DFT results

Al₂V₄CO (P3̄m1)
functional: MACE-MPA-0 (machine-learned potential)
GH: 107.2 GPa
Young's modulus E in the Hill approximation: 269.4 GPa
elastic stiffness constant C11: 299.9 GPa
elastic stiffness constant C12: 123.2 GPa
elastic stiffness constant C13: 113.2 GPa
elastic stiffness constant C33: 364.1 GPa

TiW₃ZrC₅ (R3m), biaxial ε∥ = -1.2%, (0001) plane
functional: DFT-PBEsol
lattice parameter a: 3.077 angstrom
length of lattice vector c: 38.46 angstrom
mass per unit volume: 11.86 g/cm³
average distance from each atom to its closest neighbor: 2.168 angstrom
distance from zirconium to the closest atom in its first coordination shell: 2.264 angstrom
maximum first-shell bond length around zirconium: 2.295 angstrom

BiTlK₂Cl₆ (Fm3̄m)
functional: DFT-PBEsol
calculated energy band gap: 1.7 eV

GaAlSc₄N₆ (C2/m)
functional: DFT-PBEsol
lattice parameter a: 5.407 angstrom
length of lattice vector b: 9.171 angstrom
length of lattice vector c: 5.406 angstrom
mass per unit volume: 4.770 g/cm³
average distance from each atom to its closest neighbor: 2.135 angstrom
interaxial angle β in the conventional cell: 110.5 deg

ordered Cd₀.₅Zn₀.₅Se (P4̄m2)
functional: hybrid DFT (HSE06)
calculated min. direct gap: 1.378 eV
experiment: Cd0.5Zn0.5Se (alloy, F-43m): band gap 2.1 eV (experimental value quoted from Adachi's 2009 compilation)

rutile tungsten dioxide, biaxial ε∥ = +1.6%, (001) plane
functional: DFT-PBE
DOS within ~0.2 eV of EF: 0.295 states/eV per atom
energy difference ΔE with respect to the unstrained lattice: 11.68 meV/atom
half-trace of the in-plane stress tensor (compression negative): 10.13 GPa

TaBiSe₄ (Cmmm)
functional: revPBE
DOS within ~0.2 eV of EF: 0.218 states/eV per atom

TaSrNO₂ (C2/m)
functional: r2SCAN+SOC
mean atomic volume: 13 Å3/atom

Cd₂BeS₂Se (P3m1)
functional: DFT (r2SCAN)
me*: 0.18 m_e

Ba2HfPbO6 (P4/mmm), -2.4% uniaxial strain along [001]
functional: hybrid DFT (HSE06)
calculated energy band gap: 1.9 eV

ordered AlP₀.₂₅As₀.₇₅ (R3m), biaxial ε∥ = -3%, (0001) plane
functional: DFT-PBEsol
energy difference ΔE with respect to the unstrained lattice: 22.64 meV/atom
half-trace of the in-plane stress tensor (compression negative): -5.494 GPa

Ti₃P₂S₃ (P6̄2m)
functional: DFT-PBEsol
mean atomic volume: 16 Å3/atom

InCu₂LaBa₂O₇ (Pmm2)
functional: DFT-PBEsol
formation energy per atom: -2.1 eV/atom

ScPO₄ (scandium phosphate) (I4̄)
functional: DFT-PBE
elastic stiffness constant C33: 65.48 GPa
elastic stiffness constant C44: 18.97 GPa
isotropic Poisson ratio (VRH): 0.354
longitudinal wave velocity of the polycrystalline aggregate: 6.213 km/s
shear sound speed (polycrystalline): 2.954 km/s
elastic-constant Debye temperature TD: 352.7 K

GeSi₃C₃Sn (Cm), ε_biax = +1% in the (100) plane, all other strains zero
functional: DFT (r2SCAN)
DOS within ~0.2 eV of EF: 0.073 states/eV per atom
energy difference ΔE with respect to the unstrained lattice: 3.169 meV/atom
half-trace of the in-plane stress tensor (compression negative): 3.718 GPa

W₆C₅ (C2/m)
functional: PET-OMat-S (machine-learned potential)
frequency of the lowest Γ-point optical mode (negative values denote imaginary frequencies): 96.21 1/cm

TaMg₇ (Fm3̄m)
functional: DFT-PBE
mean atomic volume: 21 Å3/atom

Au₃CsSe₂ (P3̄m1), constrained to the RbAu₃Se₂ lattice
functional: DFT-PBE
average distance from each atom to its closest neighbor: 2.692 angstrom
mean Cs-site bond distance (CN = 18): 4.081 angstrom

Cd₅SSe₂Te₂ (Imm2)
functional: DFT-PBEsol
mass per unit volume: 7.053 g/cm³
average distance from each atom to its closest neighbor: 2.787 angstrom
lattice parameter a: 4.006 angstrom
length of lattice vector b: 5.789 angstrom
length of lattice vector c: 20.45 angstrom
mean Cd-site bond distance (CN = 6): 2.878 angstrom

ZrSn3Se8 (P-3m1), +1.5% biaxial strain in the (0001) plane, other dimensions held
functional: rVV10
remark: doubtful: the gap is so narrow that the bands may be inverted
me*: 0.38 m_e

hexagonal gallium telluride
functional: PBEsol+D3(BJ)
DOS within ~0.2 eV of EF: 0.038 states/eV per atom

MoW₂VS₈ (P3m1), under 0.5 GPa pressure
functional: DFT-PBE
DOS within ~0.4 eV of EF: 0.153 states/eV per atom
spin polarization P close to the Fermi level: -21.55 %
maximum atom-resolved spin moment: 0.844 Bohr magnetons

S (sulfur) (P3₁21)
functional: RPBE+D3
remark: doubtful: it relaxed to a cell whose proportions differ from the given one's by over 8%
frequency of the lowest Γ-point optical mode (negative values denote imaginary frequencies): 99.24 1/cm

BiSnSbTe₄ (R3m)
functional: hybrid DFT (HSE06)
calculated energy band gap: 0.6 eV